Computed values

Crystal; Space group; Case; Functional; Remark; Result; experiment
hexagonal TaTiC2; P63mc; under an applied pressure of 5 GPa; optB88-vdW; -; cell volume per atom 12.4 Å³ per atom; -
cubic perovskite PbZrO3; -; input space group Pmmm, No. 47; r²SCAN; -; "volumetric mass density 7.982 g/cc; nearest-neighbor distance averaged over all atoms 2.253 Å; lattice parameter along the a axis 4.161 Å; d_min(Pb–any atom) 2.943 Å"; density 7.9826 g/cm³ (cubic perovskite, 520 K, X-ray density from lattice constant), a = 4.16 Å (cubic perovskite, paraelectric, 523 K)
rhombohedral CaCo4O8; R-3m; -; PW91; -; "D(E) averaged from about 0.4 eV below to about 0.4 eV above E_F 0.550 states/eV per atom; near-E_F spin polarization -59.44 %; largest single-site spin moment (m_max) 0.405 μ_B"; -
ScAlN2; P4/mmm; +2% biaxial strain in the (001) plane; PBE; -; calculated minimum direct energy gap 0.754 eV; -
rhombohedral GeSc2Se2Te2; R3m; +2% (0001) biaxial strain; r²SCAN; -; D(E) averaged from about 0.2 eV below to about 0.2 eV above E_F 0.217 states/eV per atom; -
alpha-cristobalite SiO2; P41212; -; PBE; -; bulk modulus B_0 15 GPa; bulk modulus 16.4 GPa (Hill average of Brillouin-scattering elastic constants)
Cs4RhCuC4; P-3m1; -; PBEsol; -; formation energy 0.20 eV/atom; -
Ca2PbSnO6; Pmm2; -; MACE-MPA-0 (machine-learned potential); -; cell volume per atom 15.8 Å³ per atom; -
orthorhombic HfZrS3O; Imma; Imm2 site ordering, fraction of unlike pairs = 36%; LDA; doubtful: it includes the strain energy of another functional's geometry; energy per atom referenced to the Amm2 atomic arrangement 33.82 meV per atom; -
trigonal InAl3B2N6; P3m1; -; PET-OMAD-S (machine-learned potential); doubtful: it includes the strain energy of another functional's geometry; formation energy -0.78 eV/atom; -
trigonal ordered Cd0.5Hg0.5S; P3m1; constrained to the CdHgSe2 lattice; HSE06+D3(BJ); -; calculated minimum direct energy gap 0.952 eV; -
vacancy-ordered double perovskite Cs2PtBr6; Fm-3m; -; r²SCAN; -; cell volume per atom 35.0 Å³ per atom; -
orthorhombic Pt3Ag; Cmmm; -; PBEsol; -; "lattice parameter along the a axis 5.561 Å; lattice constant b 7.991 Å; c-axis length 2.748 Å; volumetric mass density 18.85 g/cc; nearest-neighbor distance averaged over all atoms 2.748 Å"; -
BeTiCTe; I212121; -; r²SCAN; -; formation energy -0.06 eV/atom; -
FeBS3; R-3c; -; PBE; -; cell volume per atom 13.9 Å³ per atom; -
trigonal ordered MgSe0.25Te0.75; P3m1; -0.5% (0001) biaxial strain; PBE; -; "lowest optical phonon frequency at Γ (imaginary shown as negative) 31.15 1/cm; mean high-frequency relative permittivity 5.337; long-wavelength refractive index n_∞ averaged over polarisation directions 2.310"; -